With rev-vdW-DF2, we obtain for Co3Cu5 (P4mm) a magnetic moment per atom of 0.6 μB/atom.
With optB88-vdW, we obtain for V2OH2F2 (C2/c) a magnetic moment per atom of 0.6 μB/atom.
Calculations on Cr2HfVN4 (R3m) with GGA-PBEsol yield a magnetic moment per atom of 0.6 μB/atom.
With r2SCAN meta-GGA, we obtain for orthorhombic Pd5Pt6Co (Cmmm, #65) a magnetic moment per atom of 0.5 μB/atom.
Calculations on Co3Pt4Cu5 (P3m1) (+0.75% uniaxial strain along [11-20]) with HISS yield a magnetic moment per atom of 0.4 μB/atom.
With r2SCAN meta-GGA, we obtain for tetragonal FeMoSrP2 (I-4m2, #119) (120° magnetic spiral) a magnetic moment per atom of 0.0 μB/atom.
Calculations on ludlockite Fe4PbAs10O22 (biaxial ε_∥ = +0.5%, (001) plane) with rVV10 (remark: not the ground state) yield a magnetic moment per atom of 0.5 μB/atom.
With HSE06 hybrid DFT, we obtain for MnPS3 (C2/m) a magnetic moment per atom of 0.0 μB/atom.
Measurements on unstrained MnPt3 (Cu3Au type, Pm-3m) find a saturation moment per atom of 1.01 μB (0 K, ordered state). With GGA-PBEsol, we obtain for MnPt3 (P4/mmm) (+0.8% biaxial strain in the (001) plane) a magnetic moment per atom of 0.0 μB/atom.
With LDA (VWN), we obtain for trigonal Ni2Pt (P-3m1, #164) (fixed CoNi2 cell) a magnetic moment per atom of 0.4 μB/atom.
With optB86b-vdW, we obtain for ZrCr2Ge2 (I4/mmm) (at 7.5 GPa) a magnetic moment per atom of 0.0 μB/atom.
Calculations on CrNi3 (I4/mmm) with HSE06 hybrid DFT yield a magnetic moment per atom of 0.5 μB/atom.
Calculations on orthorhombic Ag6Ti2HfMg3 (Cmmm, #65) (+2% axial strain in the [100] direction) with r2SCAN meta-GGA yield a magnetic moment per atom of 0.3 μB/atom.
Calculations on orthorhombic AgCuPt2Mn4 (C222, #21) (ε_biax = +3% in the (001) plane, all other strains zero) with HSE06 hybrid DFT (remark: doubtful: the result may have an error that comes from the set-up or the analysis) yield a magnetic moment per atom of 0.0 μB/atom.
With HSE06 hybrid DFT, we obtain for tetragonal TlFe7N2 (P4/mmm, #123) a magnetic moment per atom of 1.9 μB/atom.
Calculations on FrTlMnF5 (Pmmm) with Hartree-Fock yield a magnetic moment per atom of 0.0 μB/atom.
Calculations on rhombohedral SnVO2 (R-3m, #166) with GGA-PBEsol yield a magnetic moment per atom of 0.5 μB/atom.
Calculations on orthorhombic Ni5Ru (Amm2, #38) (biaxial ε_∥ = +3.6%, (010) plane) with HSE06 hybrid DFT (remark: doubtful: the cells may be in different spin or electronic states, so their differences needn't come from the stated change) yield a magnetic moment per atom of 0.9 μB/atom.
Calculations on orthorhombic Pd5Fe3 (Cmmm, #65) (ferromagnetic) with vdW-DF-cx yield a magnetic moment per atom of 1.4 μB/atom.
When unstrained AuUSb2 (P4/nmm) is measured, the saturation moment per atom is 0.2 μB (1.9 K, spontaneous magnetization). With r2SCAN+SOC, we obtain for tetragonal AuUSb2 (P4/nmm, #129) (biaxial ε_∥ = +2%, (001) plane) a magnetic moment per atom of 0.0 μB/atom.
Calculations on UAg2Si2 (P4/nmm) with rVV10 yield a magnetic moment per atom of 0.5 μB/atom.
Calculations on L12 Fe3Ga (Pm-3m) (-1.5% uniaxial strain along [111]) with GGA-PBEsol yield a magnetic moment per atom of 1.7 μB/atom.
Calculations on tetragonal FeW4 (I4/m, #87) (fixed Cr4Fe cell) with BLYP yield a magnetic moment per atom of 0.2 μB/atom.
With HSE06 hybrid DFT, we obtain for TaRuCoGa (F-43m) (+2% biaxial strain in the (111) plane) a magnetic moment per atom of 0.3 μB/atom.
Calculations on rhombohedral VLiC2O6 (R-3, #148) with HSE06 hybrid DFT yield a magnetic moment per atom of 0.2 μB/atom.
Calculations on rhombohedral Fe2S3 (R-3, #148) with BEEF-vdW yield a magnetic moment per atom of 0.4 μB/atom.
Calculations on CrPt4 (P-1) with r2SCAN meta-GGA yield a magnetic moment per atom of 0.0 μB/atom.
Calculations on monoclinic Ni8Fe2Mn (C2/m, #12) with TM yield a magnetic moment per atom of 1.3 μB/atom.
Calculations on Sr2CoN2O8 (C2/m) (at 2 GPa) with HLE16 yield a magnetic moment per atom of 0.2 μB/atom.
With mTASK, we obtain for triclinic C10H10FeN4O10 (P-1, #2) a magnetic moment per atom of 0.1 μB/atom.
With r2SCAN+SOC, we obtain for tetragonal CuEuSBr (P4/nmm, #129) a magnetic moment per atom of 1.7 μB/atom.
With DFT-LDA, we obtain for HfVBr6 (P-31m) (spins up-up-down) a magnetic moment per atom of 0.1 μB/atom.